Calculated properties

OPd2Se in Fmmm, no. 69 by DFT (LDA) => volume 15.9 Å³/atom
RuPtO4 (ruthenium platinum oxide) in Cmmm, no. 65 by DFT-PBE => volume 11.0 Å³/atom
Fe2CoNi in Pmmm by DFT (LDA) => volume 10.0 Å³/atom
cinnabar HgTe by SevenNet-0 (machine-learned potential) => volume 33.2 Å³/atom [experiment: HgTe (F-43m): volume 33.50 Å³/atom (diffraction)]
HgZnO2 (mercury zinc oxide) in P3m1, no. 156 by DFT-PBEsol => volume 14.2 Å³/atom
Ge3Mg4N8Si in P1, no. 1 by DFT-PBEsol => volume 11.5 Å³/atom
AlBiO6ScTi in R3, no. 146 by SevenNet-0 (machine-learned potential) => volume 11.7 Å³/atom
Co4CuFe3Mn4Ni4 in I4mm, no. 107 by DFT-PBE => volume 11.8 Å³/atom
L10 MnGa in P4/mmm by SevenNet-0 (machine-learned potential) => volume 13.5 Å³/atom
Br4Cs2I2Pd in I4/mmm, no. 139 by DFT-PBEsol => volume 34.3 Å³/atom [experiment: volume 36.38 Å³/atom (diffraction)]
Hg2Mg2SSe3 in Fmm2, no. 42 by PBEsol+D3(BJ) => volume 26.3 Å³/atom
Ba6GeO10Si in I-42m, no. 121 by MACE-MPA-0 (machine-learned potential) => volume 17.9 Å³/atom
Al4AsSb3 in P-43m by PBE+D3(BJ) => volume 27.5 Å³/atom
L12 AlFe3 in Pm-3m, no. 221 by DFT-PBEsol => volume 11.7 Å³/atom
Zn2Ni2TiSiO8 in Imm2 by DFT-PBEsol => volume 9.9 Å³/atom
SSe in C2, no. 5 by PBE+D3(BJ) (remark: doubtful) => volume 23.9 Å³/atom
AlGa2InN3P in Pm, no. 6 by DFT-PBEsol => volume 14.1 Å³/atom
ZrTiNi8As4 (zirconium titanium nickel arsenide) in Cmmm, no. 65 by PET-OMat-S (machine-learned potential) => volume 13.1 Å³/atom
Pd4S (palladium sulfide) in P-42_1c, no. 114 by DFT (LDA) => volume 14.1 Å³/atom
BaLiO6ReSr in F-43m, no. 216 by DFT-PBEsol => volume 12.6 Å³/atom
ZrOs2 in P63/mmc by MACE-MPA-0 (machine-learned potential) => volume 17.0 Å³/atom [experiment: volume 16.57 Å³/atom (diffraction)]
TaMnSi4 (tantalum manganese silicide) in C2/m, no. 12 by DFT-PBE => volume 13.3 Å³/atom
AlBN2 in P3m1, no. 156 by DFT-PBEsol => volume 8.2 Å³/atom
antifluorite Li2O by rigid-ion Morse (force field) => volume 8.2 Å³/atom [experiment: volume 8.22 Å³/atom (diffraction)]
In5P4Sb in I-4m2 by DFT-PBEsol => volume 27.0 Å³/atom
Sn3S2Se4 in R3 by PBE+D3(BJ) => volume 24.6 Å³/atom
FeB-type YNi in Pnma by DFT-PBEsol => volume 19.3 Å³/atom [experiment: volume 20.34 Å³/atom (diffraction)]
MnP-type GePt by MACE-MPA-0 (machine-learned potential) => volume 16.8 Å³/atom [experiment: volume 16.08 Å³/atom (diffraction)]
CrGeTe3 in R-3, no. 148 by rev-vdW-DF2 => volume 27.8 Å³/atom [experiment: volume 27.36 Å³/atom (270 K, diffraction)]
intermetallic IrRh2Co9 in P-62m, no. 189 by DFT-PBE => volume 12.0 Å³/atom
NaAgSc2Se4 (sodium silver scandium selenide) in P4/mmm, no. 123 by DFT-PBEsol => volume 20.7 Å³/atom
orthorhombic LaO4Ta by DFT-PBEsol => volume 13.5 Å³/atom [experiment: volume 13.63 Å³/atom (diffraction)]